Computed values

| formula | symmetry | method | remark | enthalpy of formation [eV per atom] | experimental value |
|---|---|---|---|---|---|
| tetragonal Pt2CuSi | P4/mmm | rSCAN | doubtful: it includes the strain energy of another functional's geometry | -0.3 | - |
| CuGeNO | Pmmn | DFT (PBEsol) | - | -0.3 | - |
| cubic ZrZnGa | F-43m | vdW-DF-cx | - | -0.2 | - |
| tetragonal RbAgPo | P4/nmm | rSCAN | - | -0.6 | - |
| Mg3HfTi2Ir3Ga3 | Imm2 | DFT (PBEsol) | - | -0.6 | - |
| ZrRu3Si2 | P6/mmm | RPA@r²SCAN | doubtful: it includes the strain energy of another functional's geometry | -0.5 | - |
| hexagonal Zn7Sb | P-6m2 | DFT (PBEsol) | - | 0.1 | - |
| monoclinic ZrTaSn2S4Se4 | C2/m | rVV10 | - | -0.8 | - |
| tetragonal NbVW | P4/nmm | MACE-MPA-0 (machine-learned potential) | - | 0.0 | - |
| tetragonal InP | I4/m | DFT (PBEsol) | - | 0.1 | InP (F-43m): formation enthalpy -70.2 kJ/mol (298 K, tin solution calorimetry) |
| V5Ag | Cmmm | PET-OMAD-S (machine-learned potential) | - | 0.2 | - |
| tetragonal WMoSi2 | P4mm | LAK | - | -0.2 | - |
| rhombohedral Ba2GaAl | R3m | PET-OMat-S (machine-learned potential) | - | -0.3 | - |
| orthorhombic CuPbSeTe | Amm2 | r²SCAN+rVV10 | - | -0.2 | - |
| hexagonal InHBr2 | P63/mmc | r²SCAN+D3(BJ) | - | -0.5 | - |
| trigonal LiCdSBr | P3m1 | DFT (r2SCAN) | - | -1.3 | - |
| rhombohedral Na2LiAg3C6 | R32 | PET-OMat-S+D3(BJ) (machine-learned potential) | - | 0.5 | - |
| Hf2AlSi2 | Immm | WC | doubtful: it includes the strain energy of another functional's geometry | -0.7 | - |
| trigonal TiWNbC3 | P3m1 | DFT (r2SCAN) | - | -0.6 | - |
| rhombohedral AuIrSe2 | R-3m | PET-OMAD-S (machine-learned potential) | - | -0.2 | - |
| orthorhombic TiNbNi | Fmmm | DFT (PBEsol) | - | -0.3 | - |
| cubic TiVMoPt | F-43m | RPA@r²SCAN | - | -0.5 | - |
| trigonal Ta4Zr2C3 | P3m1 | DFT (r2SCAN) | - | -0.7 | - |
| tetragonal Sr4CoAu | P4/mmm | hybrid DFT (HSE06) | - | -0.1 | - |
| trigonal GeAlSbSe | P3m1 | rVV10 | - | -0.3 | - |
| orthorhombic HfSnSe4 | Cmmm | MACE-MPA-0 (machine-learned potential) | - | -0.7 | - |
| tetragonal LuTaO4 | I41/a | DFT (r2SCAN) | - | -3.5 | - |
| Ta4GeSi7 | P4mm | r²SCAN+SOC | - | -0.3 | - |
| tetragonal Ag2AlGaS4 | I-4 | hybrid DFT (HSE06) | - | -0.8 | - |
| Hg2SnGeP4 | I-4 | r²SCAN+D3(BJ)-ATM | - | 0.0 | - |
| orthorhombic ScTiCu2 | Pmma | DFT (PBEsol) | - | -0.2 | - |
| monoclinic Hf4Ta2Nb2Si3Ge | C2 | DFT (r2SCAN) | - | -0.7 | - |